Task: estimate the PBE result for beta-Sb₂O₃.
Answer: calculated smallest valence-to-conduction band gap at the same k-point 2.049 eV
In experiments on it, the band gap is 3.32 eV (powder, UV-Vis diffuse reflectance).

Task: estimate the PBEsol result for a (112̄0) slab of Sc₂SeTe₂ in P6̄m2 (4.4 Å thick film).
Answer: calculated smallest valence-to-conduction band gap at the same k-point 0.393 eV

Q: What does HSEsol give for TiHfO₄ in P2/c?
A: The calculated smallest valence-to-conduction band gap at the same k-point is 4.478 eV.

Task: estimate the HSE06@PBE result for a (100) slab of LaSi₂NbO₈ in I4̄m2 (6.9 Å thick film).
Answer: calculated smallest valence-to-conduction band gap at the same k-point 4.688 eV

Q: What does HSE06@PBE give for a (010) slab of SnGeSi₄ in Imm2 (hydrogen-terminated film, 6.0 Å thick)?
A: The calculated smallest valence-to-conduction band gap at the same k-point is 1.587 eV.

Task: estimate the HSE06 result for a (112̄0) slab of Zn₂Li₂PAs in R3m (6.2 Å thick film).
Answer: calculated smallest valence-to-conduction band gap at the same k-point 1.782 eV

Task: estimate the HSE06@PBE result for an atomically thin sheet of Ge₄SSe₃ in Pmc2₁ (2-layer stack).
Answer: calculated smallest valence-to-conduction band gap at the same k-point 1.592 eV

Q: What does HSE06 give for a (112̄0) slab of Al₂PAs in R3m (9.9 Å thick film)?
A: The calculated smallest valence-to-conduction band gap at the same k-point is 1.820 eV.